First-principles data

BaCrF6 [R-3, no. 148] was studied in DFT-PBEsol, where its density of states within about 0.2 eV of the Fermi level equals 1.002 states/eV per atom, its spin polarisation near the Fermi level equals 100 %, its elastic constant C11 equals 3.51 GPa, its elastic constant C12 equals -7.84 GPa, its elastic constant C13 equals -1.95 GPa and its elastic constant C33 equals 12.49 GPa. In3Zn [Pm-3m, no. 221] was studied in DFT (LDA) (remark: doubtful), where its density of states within about 0.2 eV of the Fermi level equals 0.386 states/eV per atom and its mean Fermi velocity equals 15.14 10⁵ m/s. RhPt2Cu [Pmmm, no. 47] (fixed CoPt2Cu cell) was studied in DFT-r2SCAN, where its density of states within about 0.2 eV of the Fermi level equals 1.201 states/eV per atom and its mean Fermi velocity equals 2.913 10⁵ m/s. Within DFT-HSE06, VCu5 [Cmmm, no. 65] (remark: not the ground state; doubtful: the cell isn't fully relaxed) is found to have a density of states within about 0.2 eV of the Fermi level of 0.253 states/eV per atom, a spin polarisation near the Fermi level of -35.63 % and a largest spin moment on one atom of 2.447 μB. TiZrNi2 [Amm2] (on the lattice of ScZrNi2) was studied in vdW-DF-cx, where its density of states within about 0.2 eV of the Fermi level equals 0.978 states/eV per atom and its mean Fermi velocity equals 2.421 10⁵ m/s. Within r2SCAN-L, Ta5Al [Cmmm, no. 65] is found to have a density of states within about 0.2 eV of the Fermi level of 1.004 states/eV per atom. tetragonal YC2 [I4/mmm] (-2% biaxial strain in the (001) plane) was studied in rSCAN, where its density of states within about 0.2 eV of the Fermi level equals 0.242 states/eV per atom, its mean Fermi velocity equals 9.670 10⁵ m/s, its energy relative to the unstrained cell equals 10.15 meV/atom and its mean in-plane stress, positive in tension equals -6.038 GPa. Within vdW-DF3-opt1, LaCu2Au [P4/mmm, no. 123] (fixed LaPd2Au cell) is found to have a density of states within about 0.2 eV of the Fermi level of 0.583 states/eV per atom and a mean Fermi velocity of 4.915 10⁵ m/s. MoRu [Pm-3m, no. 221] was studied in DFT (LDA), where its density of states within about 0.2 eV of the Fermi level equals 2.104 states/eV per atom, its mean Fermi velocity equals 3.346 10⁵ m/s and its largest spin moment on one atom equals 0.000 μB. Experiment gives FeB (Pnma) an ordered moment of 1.1 μB (for Fe, 4 K, magnetisation). FeB (iron monoboride) [Cmcm, no. 63] was studied in DFT-r2SCAN, where its density of states within about 0.2 eV of the Fermi level equals 0.469 states/eV per atom, its mean Fermi velocity equals 3.872 10⁵ m/s, its spin polarisation near the Fermi level equals -48.77 % and its largest spin moment on one atom equals 2.052 μB. BaIrF6 (barium hexafluoroiridate(IV)) [R-3m, no. 166] was studied in DFT-r2SCAN, where its density of states within about 0.2 eV of the Fermi level equals 0.695 states/eV per atom, its spin polarisation near the Fermi level equals -99.97 % and its largest spin moment on one atom equals 0.573 μB. MgCu5 [P6/mmm, no. 191] was studied in WC, where its density of states within about 0.2 eV of the Fermi level equals 0.338 states/eV per atom. Sn4PbSi3 [R3m] was studied in DFT-HSE06, where its density of states within about 0.2 eV of the Fermi level equals 0.067 states/eV per atom. Within HSE12, PbWO3 [Pm-3m, no. 221] is found to have a density of states within about 0.2 eV of the Fermi level of 0.318 states/eV per atom. Within AM05, Zr4CN3 [I4/mmm] is found to have a density of states within about 0.2 eV of the Fermi level of 0.289 states/eV per atom. Within DFT-PBEsol, Mg4IrPtAl2 [P-6m2, no. 187] is found to have a density of states within about 0.2 eV of the Fermi level of 0.433 states/eV per atom, a shear modulus (Hill average) of 47.26 GPa, a Young's modulus (Hill average) of 122.1 GPa, an elastic constant C11 of 183.7 GPa, an elastic constant C12 of 92.15 GPa and an elastic constant C13 of 59.00 GPa. Within DFT-PBEsol, CaZnGa [P6_3/mmc, no. 194] (at p = 0.5 GPa) is found to have a density of states within about 0.2 eV of the Fermi level of 0.408 states/eV per atom. Within MS1, BaPdLiGa [R3m, no. 160] (fixed BaPdCuGa cell) is found to have a density of states within about 0.2 eV of the Fermi level of 0.706 states/eV per atom and a mean Fermi velocity of 3.534 10⁵ m/s. Within DFT-HSE06, Mg2Y [P6/mmm] is found to have a density of states within about 0.2 eV of the Fermi level of 0.824 states/eV per atom, a mean Fermi velocity of 4.672 10⁵ m/s, a shear modulus (Hill average) of 26.67 GPa, a Young's modulus (Hill average) of 65.19 GPa, an elastic constant C11 of 92.92 GPa and an elastic constant C12 of 16.91 GPa. AuSn2 [R-3m, no. 166] (+1.5% shear, axes [11-20] and [0001]) was studied in optB88-vdW, where its density of states within about 0.2 eV of the Fermi level equals 0.535 states/eV per atom, its mean Fermi velocity equals 9.030 10⁵ m/s, its energy relative to the unstrained cell equals -0.029 meV/atom and its shear stress equals 0.063 GPa. Within DFT-HSE06, MoCu3 [P6_3/mmc, no. 194] (fixed MoIr3 cell) (remark: doubtful: the average over energy may be far from the value at the Fermi level itself, and can even change the other way) is found to have a density of states within about 0.2 eV of the Fermi level of 0.627 states/eV per atom. YNi2Zn3 [P6/mmm, no. 191] was studied in DFT (LDA), where its density of states within about 0.2 eV of the Fermi level equals 0.627 states/eV per atom. YPtP [P-6m2, no. 187] was studied in DFT-r2SCAN, where its density of states within about 0.2 eV of the Fermi level equals 0.361 states/eV per atom, its mean Fermi velocity equals 5.563 10⁵ m/s, its Drude plasma energy (mean over directions) equals 4.208 eV, its Drude plasma energy (in the basal plane) equals 4.240 eV, its Drude plasma energy (along c) equals 4.144 eV and its resistivity times mean free path, ρλ (mean over directions) equals 17.94 10⁻¹⁶ Ω m². Within optB86b-vdW, La2Au3Ga [Pmm2, no. 25] is found to have a density of states within about 0.2 eV of the Fermi level of 0.667 states/eV per atom.